Crystal & Symmetry & Functional & net magnetization [μ_B/atom] & observed \\
\hline
orthorhombic Ba2 Mn1 Sc1 Te5 & Cmc2_1 & r2SCAN+rVV10 & 0.44 & - \\
triclinic Br3 Fe1 H4 N1 & P1 & r2SCAN+U+rVV10 & 0.00 & - \\
α-Gd2Mo3O12 & - & r2SCAN & 0.82 & - \\
triclinic Cl6 Gd3 N1 & P-1 & r2SCAN & 0.00 & - \\
hexagonal Ni2 Te1 Y2 & P-6m2 & r2SCAN & 0.19 & - \\
trigonal Ba1 Co1 O6 Os1 & P312 & r2SCAN+U & 0.00 & - \\
monoclinic Am1 I3 O9 & P2_1/c & r2SCAN & 0.46 & - \\
monoclinic Cl6 Pu2 Tl1 & C2/m & r2SCAN+U & 1.22 & - \\
rhombohedral Br6 Hg1 In2 Np1 & R3 & r2SCAN+rVV10 & 0.00 & - \\
orthorhombic Fe2 Pt1 & Pnma & r2SCAN & 2.11 & - \\
tetragonal F2 Fe2 O1 Se2 Sr2 & I4/mmm & r2SCAN & 0.00 & - \\
Mn3Ni3Sn2 & R3m & r2SCAN & 0.00 & Ni1.5Mn1.5Sn (alloy, Fm-3m): saturation moment per atom = 1 μB (3 K, SQUID M(H) extrapolated from 7 T to zero field) \\